DFT results

We ran r2SCAN meta-GGA on triclinic NaCo2P2O8 (P1) and found that its formation energy from the elements is -2.0 eV/atom.

When cubic FeAgCs2Cl6 is calculated with HSE06 hybrid DFT, the calculated E_gap is 2.4 eV. Experimentally, it has a band gap of 1.55 eV.

When hexagonal Fr2GeH6 (P6_3mc) is calculated with r2SCAN meta-GGA, the net magnetization is 0.0 μB per atom.

When orthorhombic ZrK2SiO5 (Pnma) is calculated with r2SCAN meta-GGA, the mass per unit volume is 3.67 g/cm³, the E_compound − E_competing phases is -46 meV atom⁻¹ and the cohesive energy per atom is 5.91 eV/atom.

When tetragonal VMnNaF6 (P4_2nm) is calculated with r2SCAN+U, the formation energy from the elements is -3.1 eV/atom.

We ran r2SCAN meta-GGA on orthorhombic CoCuSeCl (I2_12_12_1) and found that its calculated E_g^dir is 0.92 eV.

When bcc Fe (Im-3m) is calculated with r2SCAN meta-GGA, the calculated E_gap is 0.0 eV. In the lab, it shows a band gap of 0 eV (a metal, no gap).

When orthorhombic CaEuC2O6 (Pmn2_1) is calculated with r2SCAN meta-GGA (remark: the magnetic order is undecided), the maximum local moment m_max is 6.77 μ_B, the saturation magnetization is 0.68 T and the magnetic energy difference ΔE = E_other − E_FM (lowest-energy other order) is 0.0 meV per magnetic atom.

We ran r2SCAN meta-GGA on BaCoMnS4 (I-4) and found that its formation energy from the elements is -1.1 eV/atom.

We ran r2SCAN+rVV10 on CuAu-ordered GaCuTe2 and found that its mass per unit volume is 5.99 g/cm³, its E_compound − E_competing phases is 8 meV atom⁻¹ and its cohesive energy per atom is 3.35 eV/atom. Experiment gives GaCuTe2 (I-42d) a cohesive energy of 3.239 eV per atom (heat of atomization). Experiment gives GaCuTe2 (chalcopyrite, I-42d) a density of 5.99 g/cm³.

When Fe3TiO5 (P1) is calculated with r2SCAN+U, the net magnetization is 0.9 μB per atom.

When monoclinic Ir3AsS4 (Cc) is calculated with r2SCAN meta-GGA, the mass per unit volume is 9.99 g/cm³, the E_compound − E_competing phases is 70 meV atom⁻¹ and the cohesive energy per atom is 5.01 eV/atom.

When trigonal Co3TiHf2As3 (P3m1) is calculated with r2SCAN meta-GGA, the calculated E_g^dir is 1.57 eV.

We ran r2SCAN+rVV10 on Rb5SbO4F2 (Amm2) and found that its mass per unit volume is 4.06 g/cm³, its E_compound − E_competing phases is 25 meV atom⁻¹ and its cohesive energy per atom is 3.79 eV/atom.

We ran HSE06 hybrid DFT on monoclinic CrB2O4 (P2_1/c) and found that its Heyd–Scuseria–Ernzerhof (HSE06) energy gap E_g is 4.55 eV.

We ran r2SCAN meta-GGA on orthorhombic Al2Ti5 (Cmmm) and found that its average volume per atom is 17 Å³ per atom.

When RbNaCO3 (P63/mmc) is calculated with r2SCAN meta-GGA, the net magnetization is 0.0 μB per atom.

When KMnTe2 (I-4m2) is calculated with r2SCANh, the maximum local moment m_max is 4.35 μ_B, the saturation magnetization is 0.34 T and the magnetic energy difference ΔE = E_other − E_FM (lowest-energy other order) is 13 meV per magnetic atom.

When orthorhombic VOF2 (Pna2_1) is calculated with r2SCAN+U, the calculated E_g^dir is 1.99 eV.

We ran r2SCAN meta-GGA on HoAuSb (F-43m) and found that its mass per unit volume is 10.50 g/cm³, its E_compound − E_competing phases is 186 meV atom⁻¹ and its total DOS at the Fermi energy is 0.66 per eV per atom.

We ran r2SCAN+rVV10 on monoclinic Li5PO (C2/m) and found that its average volume per atom is 12 Å³ per atom.

We ran r2SCAN+rVV10 on rhombohedral AuSiP (R3m) and found that its mass per unit volume is 7.07 g/cm³, its E_compound − E_competing phases is -92 meV atom⁻¹ and its cohesive energy per atom is 4.27 eV/atom.

When Tl2AgCuTe2 (P4/nmm) is calculated with r2SCAN meta-GGA, the formation energy from the elements is -0.2 eV/atom.

When K2TcCl6 (P21/c) is calculated with r2SCAN+rVV10, the largest altermagnetic splitting between spin-up and spin-down bands is 0.03 eV, the average altermagnetic spin splitting is 0.003 eV and the energy of the lowest non-altermagnetic order relative to the lowest altermagnetic order is 0.1 meV per magnetic atom.

When vacancy-ordered double perovskite PdCs2Cl6 is calculated with GGA-PBE, the mass per unit volume is 3.29 g/cm³, the E_compound − E_competing phases is -104 meV atom⁻¹ and the cohesive energy per atom is 2.78 eV/atom.

When V5B2As (I4/mcm) is calculated with r2SCAN meta-GGA, the average volume per atom is 11 Å³ per atom.

When tetragonal BiNi2Mn2As (I-42d) is calculated with r2SCAN meta-GGA, the formation energy from the elements is -0.2 eV/atom.

When the (114) facet of tetragonal Ga2Au2Y (I4/mmm) is calculated with r2SCAN meta-GGA, the γ_surf is 1.1 J m-2.

We ran GGA-PBE on marcasite-type RuAs2 and found that its calculated E_g^dir is 0.78 eV.

We ran r2SCAN+rVV10 on tetragonal Zn2AcGe2 (I4/mmm) and found that its mass per unit volume is 8.05 g/cm³, its cohesive energy per atom is 3.56 eV/atom and its total DOS at the Fermi energy is 0.38 per eV per atom.

When monoclinic CoNiF6 (P2_1/c) is calculated with r2SCAN+U, the calculated E_g^dir is 1.68 eV.

When monoclinic TaAgRb2Se4 (C2) is calculated with r2SCAN meta-GGA, the net magnetization is 0.0 μB per atom.